Calculated properties

| Compound | Symmetry | Case | measured | Functional | Remark | Result |
|---|---|---|---|---|---|---|
| BiSb3Se2Te4 | - | v_Se[0] (next to 1 Bi and 5 Sb) in a sheet, 20 atoms per supercell | - | PBE | - | ionization energy 4.42 eV |
| diamond (C) | - | (111) facet, H-terminated 6.2 Å slab | - | HSE06 | - | electron affinity 0.82 eV |
| Mg3Se2S | Cmc21 | (010) facet, d_slab = 10.8 Å | - | PBEsol | - | mean distance to the nearest neighbour 2.449 Å; distance between the film's outermost nuclei 8.825 Å; shortest distance between two atoms 2.322 Å |
| ordered CdSe0.5Te0.5 | R3m | I_Te, -1.2% biaxial strain in the (0001) plane (cubic {111}), 1 in 7 substituted | - | PBE | - | lattice constant a 4.479 Å; lattice constant c 22.69 Å; mean distance from the doped site to its 4 nearest neighbours 3.059 Å; change in volume per atom 1.258 % |
| anti-NiAs-type NbN | - | (10-10) facet, d_slab = 5.1 Å | bulk NbN (Fm-3m): band gap = 0 eV (a metal, no gap) | PBE | - | calculated band gap 0.00 eV |
| β-Nb2N | - | v_N[0] (site 2 of 2), 27 atoms per supercell | - | PBE | - | mean outward shift of the defect site's first shell of neighbours 0.015 Å; largest shift of a host atom 0.041 Å |
| TiWC | P3m1 | - | - | PET-MAD-S 1.6 (machine-learned potential) | - | energy of formation -0.58 eV/atom |
| ordered Ge0.25Si0.75O2 | C2/m | v_Si[0] (site 2 of 2), 36 atoms per supercell | - | LDA | doubtful: the moment doesn't fit the electron count, so bands are partly filled on this k-mesh | net spin moment of the cell 2.74 μB; largest spin moment on one atom 0.275 μB |
| schafarzikite-type NiSb2O4 | - | Bi_Sb, 1 of 8 replaced | - | PBE | not the ground state; doubtful: it includes the strain energy of another functional's geometry | substitution energy 0.41 eV |
| Ni2Si | Fm-3m | (110) facet, d_slab = 13.2 Å | - | MACE-MPA-0 (machine-learned potential) | - | surface energy 1.59 J/m2 |
| cuprite (Cu2O) | - | (111) facet, d_slab = 12.2 Å | - | r2SCAN | - | surface energy 0.98 J/m2 |
| ZrO2 | - | (100) slab, roughly 7 Å in thickness, outermost O sites occupied by Se | - | r2SCAN | - | electron affinity 5.26 eV |